{"compound": "MgCd₃S₃Se", "space_group": "Pm", "method": "GGA-PBE", "volume [Å^3/atom]": 26}
{"compound": "copper chloride CuCl₂", "space_group": "P4/mmm", "measured": "CuCl2 (C2/m): volume 21.92 Å³/atom (diffraction)", "method": "PBE+D3(BJ)", "volume [Å^3/atom]": 25}
{"compound": "cesium copper selenide CsCu₄Se₃", "space_group": "P4/mmm", "method": "LDA", "volume [Å^3/atom]": 19}
{"compound": "zirconium niobium silicide ZrNbSi₂", "space_group": "Pmmm", "method": "GGA-PBEsol", "volume [Å^3/atom]": 16}
{"compound": "β-Si₃N₄", "system": "at 7.5 GPa", "measured": "Si3N4 (P63/m) at ambient pressure: volume 10.39 Å³/atom (150 K, diffraction)", "method": "GFN1-xTB (tight binding)", "volume [Å^3/atom]": 11}
{"compound": "gallium antimonide GaSb", "space_group": "Pa-3", "system": "at 2 GPa", "method": "r²SCAN", "volume [Å^3/atom]": 26}
{"compound": "Mn6AgZnN2", "space_group": "P4/mmm", "method": "SevenNet-0 (machine-learned potential)", "volume [Å^3/atom]": 12}
{"compound": "platinum palladium nickel silicide PtPdNi₂Si₄", "space_group": "Pm", "method": "GGA-PBEsol", "volume [Å^3/atom]": 13}
{"compound": "SnGeSb₄Te₈", "space_group": "P1", "method": "GGA-PBE", "volume [Å^3/atom]": 35}
{"compound": "HfZrS₂Se₂", "space_group": "P1", "system": "67% unlike-species pairs, P1 ordering", "method": "GGA-PBE", "volume [Å^3/atom]": 33}
{"compound": "InGa₂N₂Bi", "space_group": "P3m1", "method": "PET-OMAD-S (machine-learned potential)", "volume [Å^3/atom]": 18}
{"compound": "potassium molybdenum chloride K₂MoCl₆", "space_group": "Fm-3m", "system": "(111) biaxial strain, ε = +2.25%", "measured": "unstrained K2MoCl6 (Fm-3m): volume 26.55 Å³/atom (diffraction)", "method": "GGA-PBEsol", "volume [Å^3/atom]": 26}
{"compound": "C54 NbSi₂", "space_group": "Fddd", "measured": "NbSi2 (P6222): volume 14.60 Å³/atom (diffraction)", "method": "GGA-PBE", "volume [Å^3/atom]": 15}
{"compound": "intermetallic AuIn", "space_group": "P3m1", "method": "MACE-MPA-0 (machine-learned potential)", "volume [Å^3/atom]": 24}
{"compound": "cesium scandium indium bromide Cs₂ScInBr₆", "space_group": "Fm-3m", "method": "GGA-PBE", "volume [Å^3/atom]": 40}
{"compound": "Pb2HfSnO6", "space_group": "P4/mmm", "method": "GGA-PBEsol", "volume [Å^3/atom]": 14}
{"compound": "intermetallic CoAg₂NiAl₄", "space_group": "I4mm", "method": "GGA-PBEsol", "volume [Å^3/atom]": 14}
{"compound": "intermetallic HfFe₂", "space_group": "Fd-3m", "method": "r²SCAN", "volume [Å^3/atom]": 14}
{"compound": "Heusler MnPd2Sb", "space_group": "Fm-3m", "measured": "volume 16.48 Å³/atom (diffraction)", "method": "GGA-PBE", "volume [Å^3/atom]": 17}
{"compound": "Ti3V2N5", "space_group": "R-3m", "system": "at 20 GPa", "method": "PET-MAD-S 1.6 (machine-learned potential)", "volume [Å^3/atom]": 9}
{"compound": "lead strontium hafnium oxide PbSrHf₂O₆", "space_group": "Fm-3m", "method": "SevenNet-0 (machine-learned potential)", "volume [Å^3/atom]": 14}
{"compound": "rutile TiO2", "space_group": "P42/mnm", "system": "+1% biaxial strain in the (001) plane", "measured": "unstrained TiO2 (P42/mnm): volume 10.40 Å³/atom (diffraction)", "method": "r²SCAN", "volume [Å^3/atom]": 11}
{"compound": "indium aluminum oxide InAlO₃", "space_group": "Pm-3m", "system": "at 2 GPa", "method": "r²SCAN", "volume [Å^3/atom]": 10}
{"compound": "WP2", "space_group": "C2/m", "measured": "volume 14.60 Å³/atom (diffraction)", "method": "LDA", "volume [Å^3/atom]": 14}